First-principles data

compound & symmetry & system & functional & remark & result & expt. \\
\hline
ordered CoGe0.25Si0.75 & R3 & - & PET-MAD-S 1.6 (machine-learned potential) & - & volume 10.8 Å³ per atom & - \\
Hf2CS MAX phase & P6_3/mmc & - & DFT-r2SCAN & - & density 11.27 g/cm³; mean distance to the nearest neighbour 2.377 Å; lattice constant a 3.373 Å; lattice constant c 12.00 Å; mean distance from the Hf site to its 3 nearest neighbours 2.284 Å & a = 3.369, c = 12.017 Å (powder XRD) \\
TiTaN & Cmmm & - & PW91 & - & density of states within about 0.2 eV of the Fermi level 0.553 states/eV per atom & - \\
antifluorite lithium oxide & - & biaxially strained by +3.6% in the (001) plane & DFT-PBE & - & volume 8.8 Å³ per atom & unstrained Li2O (Fm-3m): volume = 8.18 Å³/atom (diffraction) \\
ordered In0.5Ga0.5As & R-3m & - & vdW-DF-cx & doubtful & mean Fermi velocity 7.569 10⁵ m/s & - \\
Sr2H3I & P-3m1 & +2% uniaxial strain along [1-100], other dimensions held & PET-OMat-S (machine-learned potential) & - & energy relative to the unstrained cell 1.324 meV/atom; uniaxial stress, positive in tension 1.245 GPa & - \\
ordered GaTe0.5Se0.5 & P3m1 & P3m1 configuration, 40% heteroatomic pairs & PBE+D3(BJ) & - & volume 27.1 Å³ per atom & - \\
TiMoS3Se & P3m1 & - & PET-OMAD-S (machine-learned potential) & doubtful: it includes the strain energy of another functional's geometry & formation energy -1.03 eV per atom & - \\
PtFe & Pm-3m & - & DFT-PBE & not the ground state & magnetic moment 1.70 μB per atom & PtFe (P4/mmm): saturation moment per atom = 1.7 μB (magnetization) \\
W3Ta & P2/m & at the lattice parameters of W3Mo & DFT-PBE & - & density of states within about 0.2 eV of the Fermi level 0.344 states/eV per atom; mean Fermi velocity 7.858 10⁵ m/s; Drude plasma energy (mean over directions) 6.678 eV; resistivity times mean free path, ρλ (mean over directions) 10.23 10⁻¹⁶ Ω m² & - \\
PbNi2O3 & Cmmm & at 6 GPa & DFT-PBEsol & - & density of states within about 0.2 eV of the Fermi level 0.684 states/eV per atom; spin polarisation near the Fermi level -26.52 %; largest spin moment on one atom 0.205 μB & - \\
ordered Hg0.375Zn0.625Te & P3m1 & - & Stillinger-Weber (force field) & - & volume 30.2 Å³ per atom & - \\
copper(II) sulfide & P4_2/mmc & - & DFT-PBEsol & without LO-TO splitting & highest zone-center phonon 349 cm⁻¹ & CuS (P63/mmc): highest zone-centre phonon = 475 cm⁻¹ (film, Raman spectroscopy) \\
CuAu-ordered In0.5Ga0.5Sb & - & - & DFT-PBE & without LO-TO splitting & highest zone-center phonon 188 cm⁻¹ & - \\
SnSTe & P2_1/m & biaxially strained by +2% in the (010) plane & PBE+D3(BJ) & - & lattice constant a 6.220 Å; lattice constant b 3.817 Å; lattice constant c 6.876 Å; density 5.668 g/cm³; mean distance to the nearest neighbour 2.726 Å; shortest distance from Sn to its first shell of neighbours 2.614 Å & - \\
CdSeMoO6 & - & isolated sheet, +0.5% in-plane biaxial strain & HSE06@PBE & - & ionization energy 9.66 eV & - \\
HfTaSi2O8 & C2/m & -2.25% biaxial strain in the (100) plane & rVV10 & doubtful & density of states within about 0.4 eV of the Fermi level 0.079 states/eV per atom & - \\
Li2TaNbO6 & R3 & - & PW91 & - & volume 11.0 Å³ per atom & - \\
silver indium telluride & I-42d & - & DFT-PBE & doubtful: the gap is so narrow that the bands may be crossed or inverted & calculated band gap 0.05 eV & band gap = 0.95 eV (photoconductivity) \\
ordered Sc0.6Al0.4N & Immm & - & DFT (LDA) & - & formation energy -2.20 eV per atom & - \\
ordered Ga1.5Al0.5O3 & Cm & - & DFT-PBE & - & electron effective mass 0.26 electron masses & - \\
HfTiN2 & Pmmn & -1% biaxial strain in the (001) plane & DFT-PBE & - & lattice constant a 3.099 Å; lattice constant b 4.375 Å; lattice constant c 6.277 Å; density 9.925 g/cm³; mean distance to the nearest neighbour 2.159 Å; shortest distance from N to its first shell of neighbours 2.129 Å & - \\
BaSr2Nb3O9 & P4/mmm & - & DFT-r2SCAN & - & lattice constant a 4.052 Å; lattice constant c 12.21 Å; density 6.088 g/cm³; mean distance to the nearest neighbour 2.190 Å; shortest distance from Ba to its first shell of neighbours 2.865 Å; longest distance from Ba to its first shell of neighbours 2.919 Å & - \\
VTiSi4 & F222 & - & optB88-vdW & - & density of states within about 0.2 eV of the Fermi level 0.333 states/eV per atom & - \\